Simulation summary

* chalcopyrite AgGaSe2 in I-42d: r²SCAN+rVV10 and r²SCAN elastic modulus c11 80.0 GPa, elastic modulus c12 54.9 GPa, elastic modulus c13 53.9 GPa, elastic modulus c33 68.4 GPa, elastic modulus c44 13.9 GPa, elastic modulus c66 26.4 GPa; vs experiment: C11 80.1 GPa (inelastic neutron scattering), C12 51.6 GPa (inelastic neutron scattering), C13 52.6 GPa (inelastic neutron scattering), C33 70.7 GPa (inelastic neutron scattering), C44 21.2 GPa (inelastic neutron scattering), C66 24.7 GPa (inelastic neutron scattering)
* Ta2Co2AlSb in I-42d: r2SCAN elastic modulus c11 345 GPa, elastic modulus c12 106 GPa, elastic modulus c13 104 GPa, elastic modulus c33 338 GPa, elastic modulus c44 96.5 GPa, elastic modulus c66 97.5 GPa
* TlNb2PS10 in Pc: r²SCAN+rVV10 and r²SCAN elastic modulus c11 35.9 GPa, elastic modulus c12 10.8 GPa, elastic modulus c13 17.6 GPa, elastic modulus c22 35.9 GPa, elastic modulus c23 15.7 GPa, elastic modulus c33 91.7 GPa
* zinc-blende CuCl in F-43m: r2SCAN elastic modulus c11 64.2 GPa, elastic modulus c12 53.6 GPa, elastic modulus c44 13.1 GPa; vs experiment: C11 45.4 GPa (cubic, single crystal, 298 K), C12 36.3 GPa (single crystal, 300 K), C44 13.6 GPa (single crystal, 300 K)
* tolovkite (IrSbS) in P213: r2SCAN elastic modulus c11 316 GPa, elastic modulus c12 69.4 GPa, elastic modulus c44 82.4 GPa
* BaGaF5 in P212121: r2SCAN elastic modulus c11 51.0 GPa, elastic modulus c12 37.4 GPa, elastic modulus c13 22.4 GPa, elastic modulus c22 79.5 GPa, elastic modulus c23 36.0 GPa, elastic modulus c33 125 GPa
* SrCrIrO6 in P312: r²SCAN+U and HSE06 elastic modulus c11 217 GPa, elastic modulus c12 112 GPa, elastic modulus c13 62.6 GPa, elastic modulus c33 110 GPa, elastic modulus c44 40.0 GPa, elastic modulus c15 -18.5 GPa
* Cd4Be3Si3O12Se in P-43n: r2SCAN elastic modulus c11 171 GPa, elastic modulus c12 98.7 GPa, elastic modulus c44 49.9 GPa
* half-Heusler ThNiSn: r2SCAN elastic modulus c11 227 GPa, elastic modulus c12 44.6 GPa, elastic modulus c44 36.1 GPa
* GeAs4Se8 in F-43m: r²SCAN+rVV10 and r²SCAN elastic modulus c11 43.3 GPa, elastic modulus c12 38.6 GPa, elastic modulus c44 11.2 GPa
* CrGeSbO6 in P42nm: r²SCAN+U and HSE06 elastic modulus c11 306 GPa, elastic modulus c12 196 GPa, elastic modulus c13 153 GPa, elastic modulus c33 515 GPa, elastic modulus c44 133 GPa, elastic modulus c66 237 GPa
* Nb12WO33 in C2: r2SCAN elastic modulus c44 51.8 GPa, elastic modulus c55 84.8 GPa, elastic modulus c66 47.6 GPa, elastic modulus c15 -46.1 GPa, elastic modulus c25 -5.4 GPa, elastic modulus c35 50.6 GPa
* CaSb2S4 in C2: r²SCAN+rVV10 and r²SCAN elastic modulus c44 1.4 GPa, elastic modulus c55 25.5 GPa, elastic modulus c66 5.3 GPa, elastic modulus c15 1.8 GPa, elastic modulus c25 0.5 GPa, elastic modulus c35 2.4 GPa
* Ba2CaBi2 in Cmc21: r²SCAN+rVV10 and r²SCAN elastic modulus c44 12.1 GPa, elastic modulus c55 19.8 GPa, elastic modulus c66 21.2 GPa
* Sn2(PO4)Cl in Ama2: r2SCAN elastic modulus c11 39.2 GPa, elastic modulus c12 22.3 GPa, elastic modulus c13 16.3 GPa, elastic modulus c22 106 GPa, elastic modulus c23 26.5 GPa, elastic modulus c33 64.5 GPa
* MgHgSe2 in Pmn21: r²SCAN+rVV10 and r²SCAN elastic modulus c44 21.6 GPa, elastic modulus c55 22.2 GPa, elastic modulus c66 7.9 GPa
* SnSbBS4 in P21: r²SCAN+rVV10 and r²SCAN elastic modulus c46 1.0 GPa
* Cu4MnSi2S7 in C2: r²SCAN and PBEsol+U elastic modulus c44 45.6 GPa, elastic modulus c55 29.4 GPa, elastic modulus c66 48.0 GPa, elastic modulus c15 -13.1 GPa, elastic modulus c25 -3.3 GPa, elastic modulus c35 9.7 GPa
* SiPN3 in Cc: r2SCAN elastic modulus c11 256 GPa, elastic modulus c12 76.8 GPa, elastic modulus c13 29.5 GPa, elastic modulus c22 408 GPa, elastic modulus c23 54.0 GPa, elastic modulus c33 373 GPa
* AgInSiSe4 in I-4: r²SCAN+rVV10 and r²SCAN elastic modulus c16 1.9 GPa
* TmNiBi in F-43m: r2SCAN elastic modulus c11 189 GPa, elastic modulus c12 45.4 GPa, elastic modulus c44 51.1 GPa
* Tm3Au3Sb4 in I-43d: r2SCAN elastic modulus c11 148 GPa, elastic modulus c12 62.0 GPa, elastic modulus c44 43.6 GPa
* MgZnS2 in Cm: r2SCAN elastic modulus c46 8.9 GPa
* La3AgGeS7 in P63: r2SCAN elastic modulus c11 108 GPa, elastic modulus c12 37.0 GPa, elastic modulus c13 47.2 GPa, elastic modulus c33 109 GPa, elastic modulus c44 33.8 GPa